PET-OMAD-S (machine-learned potential) predicts that Al2 B5 P8 Sc1 [Cm, #8] has a compression modulus of 100 GPa. DFT-LDA predicts that NaCl-type HfC has a compression modulus of 269 GPa. In experiments on it, the bulk modulus is 241 GPa (298 K). WC gives Li2 Lu1 [Fd-3m, #227] a compression modulus of 29 GPa. DFT (PBEsol) gives Al1 As1 Ga1 Sb1 [P3m1, #156] a compression modulus of 59 GPa. PET-OMat-S (machine-learned potential) gives Ge2 Mn3 Ru3 [Amm2, #38] a compression modulus of 149 GPa. DFT (PBE) gives Hf1 N2 Nb1 [P4/mmm, #123] a compression modulus of 286 GPa. SevenNet-l3i5+D3(BJ) (machine-learned potential) predicts that Al1 Ga1 In6 N8 [Pm, #6] has a compression modulus of 141 GPa. PET-OMat-S (machine-learned potential) predicts that cubic perovskite CsPbBr3 has a compression modulus of 18 GPa. In the lab, CsPbBr3 (orthorhombic perovskite, Pnma) shows a bulk modulus of 17.5 GPa (300 K, high-pressure synchrotron powder XRD). SevenNet-l3i5 (machine-learned potential) gives Al1 As1 Ga5 N5 [Cm, #8] a compression modulus of 132 GPa. vdW-DF-cx gives Li2 Pb1 Sn1 [P4/mmm, #123] a compression modulus of 34 GPa. DFT (PBE) predicts that TiLi2Al [Fm-3m] has a compression modulus of 59 GPa. DFT (PBEsol) predicts that Cd1 Mg2 S4 Zn1 [C2/m, #12] has a compression modulus of 84 GPa. PET-OMat-S (machine-learned potential) gives Al2 As1 In1 Sb2 [P3m1, #156] a compression modulus of 48 GPa. PET-OMat-S (machine-learned potential) gives B1 In1 Sc3 [Pm-3m, #221] (lattice fixed to that of Sc3InN) a compression modulus of 120 GPa. PET-MAD-S 1.6 (machine-learned potential) predicts that zinc-blende HgTe has a compression modulus of 38 GPa. In experiments on it, the bulk modulus is 42.3 GPa. DFT (PBE) gives La4InSnGe4 [P4/m] a compression modulus of 59 GPa. SevenNet-l3i5 (machine-learned potential) predicts that Al2 Ge1 V1 [P4/mmm, #123] has a compression modulus of 115 GPa. PET-OMat-S+D3(BJ) (machine-learned potential) predicts that zinc-blende GaP (external pressure of 4 GPa) has a compression modulus of 99 GPa. In experiments on GaP (zincblende, F-43m) at ambient pressure, the bulk modulus is 88.7 GPa. optB88-vdW predicts that wurtzite SiGe has a compression modulus of 74 GPa. DFT (PBEsol) gives Al3 N6 Sc2 Y1 [C2/m, #12] a compression modulus of 210 GPa. PET-OMat-S (machine-learned potential) gives Fe8 Mo1 Ti2 W1 [P3m1, #156] a compression modulus of 145 GPa. PET-MAD-S 1.6 (machine-learned potential) gives zinc-blende GaN a compression modulus of 189 GPa. In experiments on GaN (wurtzite, P63mc), the bulk modulus is 210 GPa (300 K, adiabatic, from the measured elastic constants). GFN1-xTB (tight binding) predicts that Al1 B4 N5 [R3m, #160] has a compression modulus of 292 GPa. PET-MAD-S 1.6 (machine-learned potential) gives Y2ScInN4 [P2/m] a compression modulus of 168 GPa. LDA+U gives fluorite CaF2 a compression modulus of 102 GPa. Experimentally, it has a bulk modulus of 86 GPa (fluorite, equation of state). PET-OMat-S (machine-learned potential) gives C5 Pb1 Si4 [R3m, #160] a compression modulus of 169 GPa. Stillinger-Weber (force field) predicts that Cd2 Hg2 Se1 Te3 [Cm, #8] has a compression modulus of 45 GPa. PET-MAD-S 1.6+D3(BJ) (machine-learned potential) predicts that In4 S3 Se1 [P3m1, #156] has a compression modulus of 32 GPa. DFT (PBE) predicts that wurtzite ZnSe [P6_3mc, #186] has a compression modulus of 57 GPa. When ZnSe (F-43m) is measured, the bulk modulus is 62.4 GPa. PBE+D3(BJ) predicts that rock-salt CdS [Fm-3m] has a compression modulus of 82 GPa. In experiments on CdS (P63mc), the bulk modulus is 62 GPa. r2SCAN meta-GGA predicts that Sn1 Te1 [Fm-3m, #225] (lattice fixed to that of GeTe) has a compression modulus of 96 GPa. In the lab, unstrained Sn1 Te1 (cubic, Fm-3m) shows a bulk modulus of 44.7 GPa (single crystal, 150 K, from single-crystal elastic constants). DFT (PBE) gives Ga1 In1 Se2 [P4/mmm, #123] a compression modulus of 53 GPa.